DFT results

1. M'-YTaO4 (space group P2/c), Nb substituting for Y, 1 in 4: hybrid DFT (HSE06) calculated largest eigenvalue gap in the neighborhood of the Fermi level 3.247 eV, calculated occupied-unoccupied gap 1.767 eV, net spin magnetic moment per cell 2 Bohr magnetons, maximum local spin moment 1.511 Bohr magnetons [lab value: YTaO4 (P2/c): optical gap 5.1 eV (at an unstated temperature, from absorption and luminescence, on a powder)]
2. Al₂Sc₂Y₃N₇ (space group No. 166), Lu_Y defect (site 2 of 2), 1 in every 9 substituted: DFT (PBEsol) (remark: doubtful: it relaxed to a cell whose proportions differ from the given one's by over 8%) calculated occupied-unoccupied gap 0.075 eV
3. VMnYSi₂ (space group No. 119), Mn_V⁰ defect, 25-atom supercell, elemental reference states: DFT (PBEsol) (remark: doubtful) formation energy E_f -0.20 eV
4. W4C3 (space group R-3m), (11-20) surface, 7.5 Å film: TM (remark: doubtful: it includes the strain energy of another functional's geometry) surface formation energy 2.89 J/m²
5. BiAu₂In (space group No. 6): DFT (PBEsol) density of states N(E) averaged over approximately E_F ± 0.4 eV 0.363 states/eV per atom
6. AlCu₂Ag₂ (space group No. 156), v_Ag⁰ defect (next to 6 Ag and 6 Cu), periodic cell with 40 atoms: r2SCAN+SOC density of states N(E) averaged over approximately E_F ± 0.4 eV 0.272 states/eV per atom
7. Ni₄La₃Si₂ (space group No. 12): DFT (r2SCAN) density of states N(E) averaged over approximately E_F ± 0.2 eV 0.748 states/eV per atom
8. Pd₄Ca₂Ge₃Si (space group No. 115): BEEF-vdW density of states N(E) averaged over approximately E_F ± 0.4 eV 0.467 states/eV per atom
9. Ba2Ti2O5 (space group P4/mmm), neutral He interstitial, 36-atom cell: hybrid DFT (HSE06) density of states N(E) averaged over approximately E_F ± 0.4 eV 0.262 states/eV per atom
10. (100) D022 Al₃V surface, 7.5-Å-thick slab: DFT (r2SCAN) density of states N(E) averaged over approximately E_F ± 0.2 eV 0.459 states/eV per atom, DOS spin polarization near E_F -27.44 %, maximum local spin moment 1.573 Bohr magnetons
11. Ti4Nb3 (space group I4/mmm), (001) surface, 11.1 Å film: HSEsol (remark: doubtful: it includes the strain energy of another functional's geometry) surface formation energy 2.80 J/m²
12. MoNbTa₄C₃ (space group No. 156), v_Ta⁰ defect (site 1 of 4), 36-atom supercell, elemental reference states: OFR2 (remark: doubtful: it includes the strain energy of another functional's geometry) formation energy E_f 4.98 eV
13. Hf3ZrO (space group P1), P substituting for O (next to 5 Hf and 1 Zr), 1 in 6: DFT (LDA) density of states N(E) averaged over approximately E_F ± 0.4 eV 0.716 states/eV per atom
14. FeSi₂ (space group No. 123), As_Fe defect, 1 in every 8 substituted: DFT (PBEsol) density of states N(E) averaged over approximately E_F ± 0.4 eV 0.436 states/eV per atom, DOS spin polarization near E_F 15.53 %, net spin magnetic moment per cell 2.736 Bohr magnetons, maximum local spin moment 0.647 Bohr magnetons
15. SrCa2Zn2Ga2 (space group R-3m), neutral Ga interstitial, 28-atom cell, from the pure elements: DFT (PBEsol) formation energy E_f -0.35 eV
16. Y₅S₇ (space group No. 12), Br_S defect (site 2 of 4), 1 in every 21 substituted: AM05 (remark: doubtful: it includes the strain energy of another functional's geometry) ΔE_sub 0.85 eV
17. Cu₂Ti₃ (space group No. 139): DFT (LDA) (remark: doubtful: it includes the strain energy of another functional's geometry) ΔE_f -0.08 eV/atom
18. IrPd2Te6 (space group P-31m): DFT (PBEsol) elastic constant C33 79.88 GPa, elastic constant C44 32.25 GPa, ν_VRH 0.299, longitudinal sound speed in the polycrystalline material 3.489 km s⁻¹, shear sound speed (polycrystalline) 1.869 km s⁻¹, Debye temperature (elastic) 215.7 K
19. (100) ordered Hg₀.₄Zn₀.₆S surface (space group No. 44), 3.9-Å-thick slab: HISS+SOC ionisation energy 6.88 eV
20. Pd₃K₂Te₄ (space group No. 69), As_Te defect, 1 in every 16 substituted: rev-vdW-DF2 calculated occupied-unoccupied gap 0.000 eV
21. (110) HgF₂ surface (space group No. 225), 15.7-Å-thick slab: r2SCAN+SOC ionisation energy 7.40 eV
22. BaSrF2 (space group R-3m), (11-20) surface, 4.4 Å film: DFT (r2SCAN) vacuum work function 2.13 eV
23. (101) Ga₅AgMg₄ surface (space group No. 123), 11.9-Å-thick slab: DFT (LDA) (remark: doubtful: the cells may differ in a second way, such as a distortion that only some of them made, so their differences needn't come from the stated change) vacuum work function 3.92 eV
24. AlIn₆P₂As₅ (space group No. 8), In_P⁰ defect (next to 4 In), periodic cell with 42 atoms: DFT (r2SCAN) (remark: doubtful: the moment doesn't fit the electron count, so bands are partly filled on this k-mesh) net spin magnetic moment per cell 1 Bohr magnetons, maximum local spin moment 0.137 Bohr magnetons
25. LaY2B6 (space group R-3m): PET-OMat-S (machine-learned potential) ΔE_f -0.41 eV/atom
26. (100) SnCs₂BrI₃ surface (space group No. 71), 5.8-Å-thick slab: rMS-RPBEl calculated smallest direct gap 1.797 eV
27. (112̄0) CuCo₃ surface (space group No. 166), 7.4-Å-thick slab: hybrid DFT (HSE06) (remark: doubtful: it includes the strain energy of another functional's geometry) surface formation energy 1.87 J/m²
28. Ti5Cu (space group Cmmm): optPBE-vdW density of states N(E) averaged over approximately E_F ± 0.4 eV 1.521 states/eV per atom
29. (001) PtPS surface (space group No. 198), 5.8-Å-thick slab: DFT (r2SCAN) vacuum work function 5.00 eV
30. (100) Rh₃Ru surface (space group No. 139), 5.7-Å-thick slab: PET-OMAD-S (machine-learned potential) surface formation energy 2.76 J/m²
31. (100) VNbTa₃ surface (space group No. 12), 13.2-Å-thick slab: HSE12s calculated VBM–CBM gap 0.00 eV
32. Zr3S (space group Cmcm), (010) surface, 5.0 Å film: r2SCAN+SOC vacuum work function 3.89 eV